{"formula": "ZB GaAs", "case": "Li_i (q = 0), calculated in a cell of 32 atoms", "xc": "DFT-PBEsol", "computed largest gap near EF [eV]": 0.392, "computed HOMO-LUMO gap [eV]": 0.000, "measured": "undoped GaAs (zincblende, F-43m): band gap 1.5 eV"}
{"formula": "Au-Ag compound AuAg", "sg": "R-3m", "case": "(11-20) surface plane, film 7.3 angstroms in thickness", "xc": "revPBE", "remark": "doubtful: it includes the strain energy of another functional's geometry", "E_surf [J/m2]": 0.73}
{"formula": "NbZrO4", "sg": "P-4m2", "case": "N substituting for O (next to 2 Zr), 1 in 16", "xc": "DFT-PBE", "a [angstrom]": 3.585, "lattice parameter c [angstrom]": 5.237, "average of the 2 shortest interatomic distances from the doping site [angstrom]": 2.088, "volume change per atom [%]": 0.703}
{"formula": "MnBi2Se2Te2", "sg": "R-3m", "xc": "SevenNet-l3i5+D3(BJ) (machine-learned potential)", "volume per atom [Å^3/atom]": 28.0}
{"formula": "Pd3PtSe4S4", "sg": "P-1", "xc": "DFT-PBE", "remark": "doubtful: it relaxed to a cell whose proportions differ from the given one's by over 8%", "volume per atom [Å^3/atom]": 23.5}
{"formula": "Nb-W compound NbW3", "sg": "P4/mmm", "case": "Nb_W (q = 0) (next to 8 W), 32-site supercell, μ_Nb at the Nb-rich limit", "xc": "DFT-PBEsol", "E_form [eV]": -0.09}
{"formula": "L10 FePt", "case": "(1 1 0) surface plane, film 5.7 angstroms in thickness", "xc": "DFT-PBEsol", "magnetic moment [μB per atom]": 1.72}
{"formula": "ordered Sn0.5Ge0.5Se0.5Te0.5", "sg": "R3m", "case": "(11-20) surface plane, film 8.5 angstroms in thickness", "xc": "rev-vdW-DF2", "CBM depth below vacuum [eV]": 4.04}
{"formula": "Sb4Se3Te2S", "sg": "Cm", "xc": "DFT (LDA)", "remark": "doubtful: it includes the strain energy of another functional's geometry", "formation energy referenced to the P-1 phases of Sb4Se3Te3 and Sb4Se3S3 [meV/atom]": 7.883}
{"formula": "HfGeN2O", "sg": "Cc", "xc": "DFT-PBE", "ΔHf [eV atom⁻¹]": -1.28}
{"formula": "GeSb2S4", "case": "S_Sb (q = 0) (site 2 of 2) in a sheet, calculated in a cell of 28 atoms", "xc": "rev-vdW-DF2", "remark": "doubtful", "cell spin magnetic moment [μB]": 0.314, "largest atomic spin magnetic moment [μB]": 0.039}
{"formula": "Ir2P (iridium phosphide)", "sg": "Fm-3m", "case": "(1 1 1) surface plane, film 12.9 angstroms in thickness", "xc": "rev-vdW-DF2", "remark": "doubtful: it includes the strain energy of another functional's geometry", "E_surf [J/m2]": 2.21}
{"formula": "4H diamond (C)", "xc": "GFN1-xTB (tight binding)", "computed Eg [eV]": 5.88, "measured": "C (diamond): band gap 5.5 eV (indirect, CVD diamond, EELS)"}
{"formula": "In3Al3As5Sb", "sg": "Cm", "xc": "PET-MAD-S 1.6 (machine-learned potential)", "B0 [GPa]": 59}
{"formula": "Cd2HgS2Te", "sg": "P3m1", "case": "P_S (next to 3 Cd and 1 Hg), 1-in-8 replacement", "xc": "PBE+D3(BJ)", "remark": "doubtful: it includes the strain energy of another functional's geometry", "substitution energy E_sub [eV]": 1.44}
{"formula": "AlVC2 (aluminum vanadium carbide)", "sg": "R3m", "xc": "PET-MAD-S 1.6+D3(BJ) (machine-learned potential)", "remark": "without LO-TO splitting", "maximum zone-center phonon frequency (no LO-TO splitting) [cm^-1]": 808}
{"formula": "Sn2SiGe3", "sg": "P3m1", "case": "(11-20) surface, 6.3 Å film, hydrogen-capped", "xc": "DFT-PBEsol", "distance between the slab's top and bottom atomic planes, not counting H [angstrom]": 4.300, "shortest distance between non-H atoms [angstrom]": 2.394}
{"formula": "LaHg2", "sg": "P6/mmm", "case": "neutral Hg-on-La antisite, 36-atom cell, Hg-rich", "xc": "PET-OMAD-S (machine-learned potential)", "E_form [eV]": -0.15}
{"formula": "Li-Mg-Ag compound LiMg3Ag4", "sg": "Im-3m", "case": "Vac_Ag (q = 0), calculated in a cell of 32 atoms", "xc": "SCAN", "density of states within about 0.4 eV of the Fermi energy [states/eV per atom]": 0.290}
{"formula": "YAl3Ga2N6 (yttrium aluminum gallium nitride)", "sg": "Pmm2", "xc": "PET-OMAD-S (machine-learned potential)", "volume per atom [Å^3/atom]": 9.8}
{"formula": "ordered Al0.5In0.5B2N3", "sg": "Cm", "xc": "DFT-r2SCAN", "remark": "doubtful: it includes the strain energy of another functional's geometry", "formation energy referenced to the Cm phases of AlB2N3 and InB2N3 [meV/atom]": 24.57}
{"formula": "Mn", "sg": "Fm-3m", "case": "(0 0 1) surface plane, film 13.8 angstroms in thickness", "xc": "DFT (LDA)", "remark": "doubtful", "density of states within about 0.2 eV of the Fermi energy [states/eV per atom]": 1.628}
{"formula": "Li2AuGa", "sg": "F-43m", "xc": "DFT-r2SCAN", "volume per atom [Å^3/atom]": 14.6, "measured": "volume 14.81 Å³/atom (diffraction)"}
{"formula": "Sn4Si4C5Ge3", "sg": "Pm", "xc": "DFT-PBEsol", "density of states within about 0.4 eV of the Fermi energy [states/eV per atom]": 0.159}
{"formula": "orthorhombic ZnGeN2", "sg": "Pna21", "case": "(100) surface, 13.6 Å film", "xc": "DFT (LDA)", "CBM depth below vacuum [eV]": 4.47}
{"formula": "ZrOS", "sg": "P2_13", "case": "N_S, 1-in-8 replacement", "xc": "HSE06@PBE", "computed largest gap near EF [eV]": 1.919, "computed HOMO-LUMO gap [eV]": 1.348, "cell spin magnetic moment [μB]": 1, "largest atomic spin magnetic moment [μB]": 0.231}
{"formula": "matlockite-type BaFCl", "sg": "P4/nmm", "xc": "HSE06@PBE", "computed largest gap near EF [eV]": 6.821, "computed HOMO-LUMO gap [eV]": 6.821}
{"formula": "Mn3Ni3AsP2", "sg": "P-6", "case": "Cu_Ni, 1-in-9 replacement", "xc": "DFT-PBE", "remark": "not the ground state", "a [angstrom]": 5.981, "lattice parameter c [angstrom]": 3.487, "average of the 4 shortest interatomic distances from the doping site [angstrom]": 2.345, "volume change per atom [%]": 0.536}
{"formula": "diamond cubic Si", "sg": "Fd-3m", "xc": "AM05", "volume per atom [Å^3/atom]": 20.3, "measured": "volume 20.02 Å³/atom (298 K, diffraction)"}
{"formula": "CdZn2S3", "sg": "R3", "case": "neutral Cd vacancy (site 2 of 2), 24-atom cell, from the pure elements", "xc": "DFT-PBE", "E_form [eV]": 3.78}
{"formula": "TaNbC (tantalum niobium carbide)", "sg": "P3m1", "case": "Ta_Nb (q = 0), calculated in a cell of 27 atoms", "xc": "PW91", "density of states within about 0.4 eV of the Fermi energy [states/eV per atom]": 0.357}
{"formula": "FeNiB2 (iron nickel boride)", "sg": "I-4m2", "case": "O_i (q = 0), 32-site supercell, all Δμ = 0 relative to the elemental phases", "xc": "DFT-r2SCAN", "remark": "doubtful: it includes the strain energy of another functional's geometry", "E_form [eV]": 2.95}